crystal	symmetry	case	method	remark	result	measured
orthorhombic SiSe2	-	-	optB88-vdW	-	lattice constant a 5.960 Å; lattice constant b 9.606 Å; lattice constant c 5.931 Å	a = 5.76, b = 6.03, c = 9.76 Å (diffraction, on the paper's own axes)
monoclinic WO3	P21/c	geometry optimized with r2SCAN	r²SCAN with spin-orbit coupling	-	calculated band gap 1.96 eV	band gap = 2.8 eV (n-type)
indium fluoride InF3	R-3c	-	BEEF-vdW	-	lattice constant a 5.456 Å; lattice constant c 14.772 Å	a = 5.419, c = 14.43 Å (VF3 type)
cubic pyrochlore Re2Cd2O7	-	-	HSEsol	-	volume 11.8 Å³ per atom	volume = 12.13 Å³/atom (diffraction)
cerium boride CeB4	P4/mbm	-	r²SCAN+D3	-	net moment 0.03 μB per atom	-
europium cadmium phosphide EuCd2P2	P-3m1	-	BEEF-vdW	-	net moment 1.40 μB per atom	saturation moment per atom = 1.38 μB (trigonal CaAl2Si2-type, 1.8 K, magnetometry)
orthorhombic Ru2Si3	-	-	HSE06 hybrid DFT	-	calculated band gap 1.14 eV	band gap = 0.7 eV (orthorhombic, resistivity vs temperature)
rubidium copper titanium sulfide Rb2Cu2TiS4	P42/mcm	-	r2SCAN meta-GGA	-	energy of formation -1.25 eV per atom	-
cubic spinel In2CdO4	-	-	DFT (PBE)	-	calculated band gap 0.92 eV	-
B1 NaF	-	geometry optimized with r2SCAN	r²SCAN with independent particles and HSE06's gap, at long wavelengths	-	refractive index 1.33; birefringence 0.000	refractive index = 1.32 (average index)
halite (NaCl)	-	-	RPBE	-	isotropic shear modulus 12.4 GPa; isotropic Young's modulus 30.7 GPa; isotropic Poisson's ratio 0.242; elastic constant C11 36.8 GPa; elastic constant C12 11.3 GPa; elastic constant C13 11.3 GPa	shear modulus = 14.4 GPa (halite, 298 K, Voigt-Reuss-Hill average), Young's modulus = 39.98 GPa (single crystal), Poisson's ratio = 0.25 (rock salt), C11 = 49 GPa (rock-salt, 298 K), C12 = 12.88 GPa (NaCl type, single crystal, 300 K)
beta-Mo2Bi2O9	-	-	r²SCAN+D3	D3 may have made this false	volume 14.6 Å³ per atom	volume = 14.81 Å³/atom (diffraction)
Ba2SmInSe5	Cmc21	-	revPBE+D3	-	volume 29.3 Å³ per atom	volume = 29.67 Å³/atom (153 K, diffraction)
La3CuO2S3	Pnma	-	rVV10	-	lattice constant a 14.179 Å; lattice constant b 3.968 Å; lattice constant c 12.650 Å	a = 14.032, b = 3.934, c = 12.521 Å (diffraction, on the paper's own axes)
awaruite (Ni3Fe)	-	-	r²SCAN+D4	-	bulk modulus 216 GPa	-
copper aluminum oxide CuAl2O4	Fd-3m	-	r2SCAN meta-GGA	-	calculated band gap 0.45 eV	-